Simulation summary

According to PET-OMat-S (machine-learned potential), LiCaPb [#187] (remark: without LO-TO splitting) has a top optical phonon of 321 cm-1.
According to SevenNet-l3i5 (machine-learned potential), MgAg [#221] (cell parameters taken from MgPd) (remark: without LO-TO splitting) has a top optical phonon of 239 cm-1.
According to PET-OMAD-S (machine-learned potential), HfZrIn [#46] (remark: without LO-TO splitting) has a top optical phonon of 246 cm-1.
According to SevenNet-l3i5 (machine-learned potential), Y2Sc5GaN8 [#123] ((001) in-plane biaxial strain of +2%, no out-of-plane cell relaxation) (remark: without LO-TO splitting) has a top optical phonon of 636 cm-1.
According to PBE, Sn2GeSi3N8 [#6] (remark: without LO-TO splitting) has a top optical phonon of 924 cm-1.
At the PBE+D3(BJ) level, tungsten disulfide [#194] (remark: without LO-TO splitting) shows a top optical phonon of 438 cm-1. Measurements on it find a highest zone-centre phonon of 438 cm⁻¹ (at 300 K, by infrared reflectance, on a pressed pellet).
According to PBE, α-quartz silica [#154] (at 3 GPa) (remark: without LO-TO splitting) has a top optical phonon of 1119 cm-1. Experimentally, SiO2 (P3221) at ambient pressure has a highest zone-centre phonon of 1157 cm⁻¹ (1.5 K, infrared reflectivity fit).
According to PET-OMat-S (machine-learned potential), Na2Ta2P3Cl3 [#38] (remark: without LO-TO splitting) has a top optical phonon of 345 cm-1.
According to PET-OMAD-S (machine-learned potential), Si3C [#160] (under uniaxial strain of -3% in the [0001] direction) (remark: without LO-TO splitting) has a top optical phonon of 755 cm-1.
According to PET-MAD-S 1.6+D3(BJ) (machine-learned potential), Hf2ZrTiO8 [#21] (biaxial ε_∥ = +0.5%, (001) plane) (remark: without LO-TO splitting) has a top optical phonon of 821 cm-1.
At the PBE level, a two-dimensional (2D) nanosheet of molybdenum disulphide (remark: without LO-TO splitting) shows a top optical phonon of 458 cm-1.
At the PET-OMat-S (machine-learned potential) level, Fe2PtPd [#47] (remark: without LO-TO splitting) shows a top optical phonon of 225 cm-1.
According to PBEsol, LuPt4P2 [#136] (remark: without LO-TO splitting) has a top optical phonon of 397 cm-1.
According to PET-OMat-S (machine-learned potential), AlNbO2Se2 [#65] (remark: without LO-TO splitting) has a top optical phonon of 581 cm-1.
According to SevenNet-l3i5 (machine-learned potential), SrGa2TiO6 [#155] (remark: without LO-TO splitting) has a top optical phonon of 742 cm-1.
At the PBEsol level, Ba2TiSnO6 [#225] (at 2 GPa) (remark: without LO-TO splitting) shows a top optical phonon of 761 cm-1.
According to revPBE+D3(BJ), wurtzite AlAs [P63mc] (remark: without LO-TO splitting) has a top optical phonon of 377 cm-1. As measured, AlAs (zinc blende, F-43m) has a highest zone-centre phonon of 363 cm⁻¹ (Raman).
According to MACE-MPA-0 (machine-learned potential), Pt4GeSi3 [R3m] (remark: without LO-TO splitting) has a top optical phonon of 303 cm-1.
According to PBE+D3(BJ), Mo2SSe2Te [P3m1] (+0.8% biaxial strain in the (0001) plane) (remark: without LO-TO splitting) has a top optical phonon of 420 cm-1.
According to MACE-MPA-0+D3(BJ) (machine-learned potential), cubic PTO (remark: without LO-TO splitting) has a top optical phonon of 476 cm-1. Measurements on PbTiO3 (tetragonal perovskite, P4mm) find a highest zone-centre phonon of 626.8 cm⁻¹ (ceramic, 300 K, unpolarised Raman).
At the SevenNet-0 (machine-learned potential) level, In2Ga3Al3N8 [#8] (remark: without LO-TO splitting) shows a top optical phonon of 713 cm-1.
According to MACE-MPA-0 (machine-learned potential), magnesium metasilicate [#12] (biaxial ε_∥ = -3%, (100) plane) (remark: without LO-TO splitting) has a top optical phonon of 1014 cm-1. As measured, unstrained MgSiO3 (R-3) has a highest zone-centre phonon of 802 cm⁻¹ (powder, 293 K, Raman spectroscopy).
According to PBE+D3(BJ), InAlO3 [#167] (cell parameters taken from LaAlO3) (remark: without LO-TO splitting) has a top optical phonon of 621 cm-1.
At the MACE-MPA-0 (machine-learned potential) level, HZO [#166] (at 3 GPa) (remark: without LO-TO splitting) shows a top optical phonon of 584 cm-1.